Experiment gives unstrained AgInSe2 (I-42d) a highest zone-centre phonon of 219 cm⁻¹ (single crystal, polarised far-infrared reflectivity at room temperature). When CuAu-ordered AISe (under biaxial strain of +3% in the (110) plane, other dimensions fixed) is calculated with PBEsol (remark: without LO-TO splitting), the top zone-centre optical mode is 191 1/cm. We ran SevenNet-l3i5 (machine-learned potential) on PbSrTiZrO₆ (space group F4̄3m, cubic) (remark: without LO-TO splitting) and found that its top zone-centre optical mode is 811 1/cm.